Computed values

formula & symmetry & system & method & result & experiment \\
\hline
NaCa$_{2}$Ga$_{4}$ & Immm & -1.5% equibiaxial strain in (100) & r2SCAN & a 4.083 Å; lattice parameter b 4.319 Å; lattice parameter c 18.94 Å; volumetric mass density 3.799 g/cm³; mean nearest-neighbour (NN) spacing 2.773 Å; distance from calcium to the closest atom in its first coordination shell 3.096 Å & - \\
C$_{6}$H$_{8}$N$_{10}$O$_{10}$ & P-1 & - & HSE06+D3 & a 6.681 Å; lattice parameter b 6.754 Å; lattice parameter c 8.196 Å; volumetric mass density 1.841 g/cm³; mean nearest-neighbour (NN) spacing 1.202 Å; distance from hydrogen to the closest atom in its first coordination shell 1.021 Å & a = 6.713, b = 6.77, c = 8.138 Å (173 K, X-ray diffraction, on the paper's own axes) \\